Q: What does GGA-PBEsol give for orthorhombic Sr2La2O5 (space group Cmcm)?
A: The atomic volume is 17 Å³ per atom.

Task: estimate the r²SCAN result for BaY2PdO5 (space group P4/mbm).
Answer: E_f -3.0 eV atom⁻¹

Q: What does GGA-PBEsol give for LaCu2In2 (space group C2/m)?
A: The bulk modulus B0 is 78 GPa.

Task: estimate the r²SCAN result for tetragonal PuIn (space group P4/mmm).
Answer: atomic volume 26 Å³ per atom

Q: What does r²SCAN give for ZrFe4Al (space group F-43m)?
A: The largest local moment is 2.30 μB, the μ0M is 1.07 T, the magnitude of the spin polarisation P at the Fermi energy is 22 % and the energy advantage of parallel spin alignment over the best alternative arrangement is 72 meV per magnetic atom.

Task: estimate the Boltzmann equation in r2SCAN, with Hg's mass set to 40 result for monoclinic Gd2HgO4 (space group C2/m) (temperature: 300, mass of: Hg, mass: 40.0) (remark: without scattering by spins).
Answer: b-direction κph at 300 K from the Peierls–Boltzmann equation at the r²SCAN level, with one element assigned a different atomic mass 6.90 W m-1 K-1 and c-axis lattice thermal conductivity at 300 K from the Boltzmann transport equation in r2SCAN with the atomic mass of one element altered 5.36 W m-1 K-1

Task: estimate the AMSET without the carriers' screening of phonons (r2SCAN's bands fitted to HSE06's, with spin-orbit coupling) result for orthorhombic Tl2Cu2ZrTe4 (space group C222).
Answer: polar optical phonon (POP) fraction of intrinsic electron scattering at 600 K 97 %, ratio of the maximum n-type power factor along the best axis to the worst-axis power factor at the same carrier concentration (AMSET, 600 K) 1.7, maximum n-type power factor along the best axis at 600 K (AMSET) 8.1 μW/(cm K²), AMSET n-type conductivity at 600 K for n = 10¹⁹ cm⁻³ 21 S/cm and AMSET-calculated mobility at 600 K for an electron concentration of 10¹⁹ cm⁻³ 13 cm²/(V s)

Q: What does Boltzmann equation in r2SCAN+rVV10 give for BaSrLaBiO6 (space group P-1)?
A: The off-diagonal fraction κOD/κL at 300 K (BTE, r2SCAN) is 27.02 %, the ratio of the largest to the smallest principal lattice thermal conductivity at 300 K in r2SCAN with van der Waals interactions is 1.17, the lattice thermal conductivity along the least conductive direction at 300 K (dispersion-corrected r2SCAN) is 1.44 W m-1 K-1, the r2SCAN+vdW average phonon linewidth-to-frequency ratio at 300 K is 4.6 % and the Tr(κL)/3 at 300 K from DFT (r2SCAN) and the Boltzmann transport equation is 1.58 W m-1 K-1.

Task: estimate the r²SCAN result for orthorhombic TaFeAs (space group Pnma).
Answer: C*ab 1, CIELAB L* 77.3, a* (CIE 1976 L*a*b*) 0.00, yellowness (b*) 1, minimum plasma frequency over polarization directions 1.42 eV and second-largest principal plasma energy ħω_p as a fraction of the largest 0.90

Task: estimate the B3LYP result for tetragonal Zn2SiS4 (space group I-42m).
Answer: high-frequency dielectric constant ε∞ 4.81, frequency of the lowest Γ-point optical mode 97 cm⁻¹ and ω_max(Γ) with LO–TO splitting 544 cm⁻¹

Q: What does HSE06 give for Zn4Ga2O7 (space group P63/mmc)?
A: The theoretical energy band gap is 2.8 eV.

Task: estimate the r²SCAN result for orthorhombic Ca2InN (space group Cmcm).
Answer: rms electron velocity at the Fermi level 4.63 10⁵ m/s, ωp,a 3.89 eV, plasma frequency ωp along b 0.54 eV and Drude plasma frequency for E ∥ c 2.76 eV

Task: estimate the r²SCAN result for triclinic Mg3TcN4 (space group P-1).
Answer: atomic volume 10 Å³ per atom

Q: What does GGA-PBEsol give for the (001) surface of Hf3AlO (space group Cmcm)?
A: The E_surf is 2.0 J/m².

Q: What does HSE06+D3 give for InGaS3 (space group Cmc21)?
A: The theoretical energy band gap is 2.9 eV.
In the lab, InGaS3 (P61) shows a band gap of 2.73 eV (imaging spectroscopic ellipsometry).

Q: What does Ziman's formula (on r2SCAN's electron-phonon coupling, with PBEsol's spin-orbit correction) give for cubic OsGa (space group Pm-3m)?
A: The phonon-limited TCR at 300 K (r2SCAN, including any SOC correction) is 0.346 % per K.